Calculated properties

| compound | space group | system | lab value | functional | remark | result |
|---|---|---|---|---|---|---|
| MnFeAl₂ (110) surface | Cmcm | 12.2 Å film | - | DFT-PBEsol | - | average distance from each atom to its closest neighbor 2.478 Å; separation of the film's two opposite outermost atomic planes 10.61 Å; minimum interatomic distance 2.407 Å |
| ScNiAl₂ (001) surface | Cmcm | 6.6 Å film | - | DFT-PBEsol | - | surface energy 2.11 J m⁻² |
| Ca₄IrO₆ | R3̄c | - | ordered moment 0.42 μB (for Ir, 4 K, neutron powder diffraction) | r2SCAN+D3(BJ)-ATM | - | maximum site-projected spin moment 0.508 μB |
| BaPdIn (010) surface | C2/m | 9.5 Å film | - | r2SCAN+SOC | doubtful: it includes the strain energy of another functional's geometry | surface energy 0.80 J m⁻² |
| Li₂Ba₂ThS₅ | C2/m | - | - | DFT-HSE06 | - | minimum interatomic distance 2.318 Å |
| Tl₂HSBr | - | thin (100)-oriented layer, about 12 Å thick (on the ordered crystal's own axes), with Cs for the outermost Tl | - | DFT (LDA) | - | conduction band minimum below the vacuum level 2.52 eV |
| Fr2AgGaF6 | Fm-3m | Cd substituting for Ga, 1 in 4 | - | DFT-r2SCAN | - | energy of substitution 3.13 eV |
| AuAg (101̄0) surface | P3̄m1 | 9.9 Å film | - | DFT-r2SCAN | doubtful: the cells may differ in a second way, such as a distortion that only some of them made, so their differences needn't come from the stated change | surface energy 0.90 J m⁻² |
| orthorhombic KCNS (010) surface | - | 6.6 Å film | - | DFT (LDA) | - | theoretical band-gap energy 4.22 eV |
| Pd4CuSn | C2/m | (010) surface, 8.6 Å film | - | DFT-PBEsol | - | mean density of states in a window of roughly ±0.2 eV centred on EF 0.454 states/eV per atom |
| FeSbTe | Pnma | - | - | PET-OMat-S (machine-learned potential) | not the ground state | incompressibility 31 GPa |
| Fe₄Pt₃Ni₉ | Cmmm | neutral Fe-site vacancy (V_Fe) (next to 8 Ni and 4 Pt), 32-atom cell | - | DFT-PBEsol | - | mean density of states in a window of roughly ±0.4 eV centred on EF 0.863 states/eV per atom; spin polarisation in the vicinity of the Fermi level -47.23 %; total spin moment ms of the cell 34.89 μB; maximum site-projected spin moment 3.029 μB |
| MoWAu4 | Amm2 | - | - | WC | doubtful: it includes the strain energy of another functional's geometry | formation energy referenced to the Cmcm phases of MoAu₂ and WAu₂ -1.708 meV atom⁻¹ |
| Ta5GaSi2 | Fmmm | Cd substituting for Ga, 1 in 4 | - | HSEsol | - | mean density of states in a window of roughly ±0.4 eV centred on EF 0.208 states/eV per atom |
| SrGe₂I₆ | C2/m | nanosheet, 1 layer | - | DFT (LDA) | doubtful: it includes the strain energy of another functional's geometry | ΔEf -1.08 eV atom⁻¹ |
| MgHgCd6S4Se4 | Pm | - | - | PET-MAD-S 1.6 (machine-learned potential) | - | isotropic aggregate VS 1.699 km s⁻¹; Debye temperature ΘD from the average sound velocity 190.5 K |